DFT results

ordered Ge0.3Si0.7 in Cm, As substitutional on Si (site 6 of 7), 1 in every 21 substituted | MS2 (remark: doubtful: it includes the strain energy of another functional's geometry) | substitutional energy 0.69 eV
NbS4Se2W2 in Cm, two-dimensional crystal, thickness 1 layer | PBE+D3(BJ) | enthalpy of formation -0.79 eV per atom
In3Ni2(0001) surface in P-3m1, thickness t = 10.6 Å | GGA-PBEsol | work function 4.17 eV
NbPS(001) surface in Immm, thickness t = 11.9 Å | GGA-PBEsol | surface formation energy 1.40 J/m²
Sb6SeTe8 in Cm | r2SCAN+D3(BJ) | lattice parameter a 7.365 Å | b lattice parameter 12.76 Å | c lattice constant 10.55 Å | angle between the a and c axes of the conventional cell 103.4 °
B2FeNi(010) surface in Pmc21, thickness t = 11.7 Å | GGA-PBE (remark: doubtful: it includes the strain energy of another functional's geometry) | surface formation energy 2.70 J/m²
2H-NbS2, two-dimensional crystal, 5-layer stack | DFT-LDA | work function 6.33 eV
L12-ordered Fe3Pt(111) surface, thickness t = 8.5 Å | GGA-PBEsol | mean nearest-neighbor separation 2.567 Å | film thickness measured between the outermost atomic centers 6.367 Å | shortest interatomic distance 2.540 Å
pyrochroite H2MnO2 in P-3m1 | rev-vdW-DF2 (remark: not the ground state) | largest single-site spin moment (m_max) 4.501 μB [experiment: ordered moment = 4.95 μB (for Mn, at a low temperature)]
chalcopyrite GeMgP2(110) surface, thickness t = 4.1 Å | GGA-PBEsol | ionisation energy 5.52 eV
NbO in Pm-3m, neutral O vacancy, 24-atom cell, O-rich | GGA-PBE (remark: doubtful: it includes the strain energy of another functional's geometry) | E_form 5.60 eV
CdMnTe2 in P-3m1 | GGA-PBEsol | lattice parameter a 4.124 Å | c lattice constant 6.784 Å | D_calc 7.024 g/cm³ | mean nearest-neighbor separation 2.884 Å | shortest interatomic distance 2.843 Å
ordered Sn1.5GeSi0.5N4 in Pm, vanadium substitutional on Sn (site 1 of 3), 16.7% V substitution | r²SCAN | lattice parameter a 8.347 Å | b lattice parameter 3.192 Å | c lattice constant 8.368 Å | mean distance between the dopant and its 4 nearest neighbours 1.865 Å | change in average atomic volume -1.938 %
BN in Fmm2, sheet, 4 layers | rev-vdW-DF2 | calculated bandgap 3.66 eV [experiment: BN (hexagonal monolayer, P63/mmc): optical gap = 6.1 eV (monolayer, film, 10 K, deep-UV reflectance)]
HfGeO4 in I41/a, neutral Hf vacancy, 24-atom cell, from the pure elements | DFT-LDA (remark: doubtful: it includes the strain energy of another functional's geometry) | E_form 16.41 eV
W2Mo2Se6TeS in P3m1 | PBE+D3(BJ) | enthalpy of formation -0.59 eV per atom
CGe3Si2 in P3m1, Al substitutional on Si (next to 4 Ge), 1 in every 8 substituted | r²SCAN | substitutional energy 0.35 eV
O4WZn in C2/c | PBE+D3(BJ) | volume 12.4 Å³/atom [experiment: O4WZn (P2/c): volume = 11.07 Å³/atom (293 K, diffraction)]
ordered Na0.5Li0.5NbO3 in R3 | GGA-PBEsol (remark: doubtful: it includes the strain energy of another functional's geometry) | enthalpy of formation -2.59 eV per atom
AuGaMg in P31m, Cu substitutional on Au (next to 6 Ga and 3 Mg), 1 in every 9 substituted | MS2 (remark: doubtful: it includes the strain energy of another functional's geometry) | substitutional energy 0.64 eV
ordered InSe0.625S0.375 in Cm | PET-OMAD-S+D3(BJ) (machine-learned potential) | bulk elastic modulus 35 GPa
AlCdGaSe4 in I-4 | r²SCAN | enthalpy of formation -0.86 eV per atom
Mg2O8Pd3 in P63mc, Ir substitutional on Pd, 1 in every 6 substituted | r²SCAN (remark: doubtful: it includes the strain energy of another functional's geometry) | substitutional energy -1.07 eV
ordered Mg0.75Zn0.25O(11-20) surface in R-3m, thickness t = 7.5 Å | GGA-PBEsol | ionisation energy 4.66 eV
GeSi2O6 in C2 | r²SCAN | calculated maximum gap around the Fermi energy 5.291 eV | calculated E_gap (HOMO-LUMO) 5.291 eV
Cd3SSe2 in I-4m2, (100) surface, 4.3 Å film | HSE06@PBE | calculated bandgap 2.73 eV
InO3Sc in R32 | SevenNet-l3i5 (machine-learned potential) | volume 12.6 Å³/atom
Hg3Mg3SSe5 in Cm | GGA-PBE | volume 28.1 Å³/atom
B1 NY(001) surface, thickness t = 12.3 Å | GGA-PBEsol | calculated direct band gap 0.159 eV [experiment: bulk NY (Fm-3m): smallest direct gap = 1.45 eV (powder, optical absorption edge)]
ordered SnS1.5Te0.5 in R-3m | PET-OMAD-S+D3(BJ) (machine-learned potential) | G_VRH 25.73 GPa | isotropic Young's modulus in the Voigt–Reuss–Hill (VRH) scheme 64.17 GPa | C11 71.23 GPa | C12 21.90 GPa | C13 25.40 GPa | C33 96.86 GPa
L10 NiPd in P4/mmm, (110) surface, 5.8 Å film | GGA-PBE | net magnetization 0.58 Bohr magnetons per atom
ordered In0.5Ga0.5As in P3m1 | HSE | calculated direct band gap 0.449 eV [experiment: In0.5Ga0.5As (alloy, F-43m): band gap = 0.72 eV (polycrystal, 300 K, direct, n = 5e16 to 2.5e18 cm-3, photoconductivity)]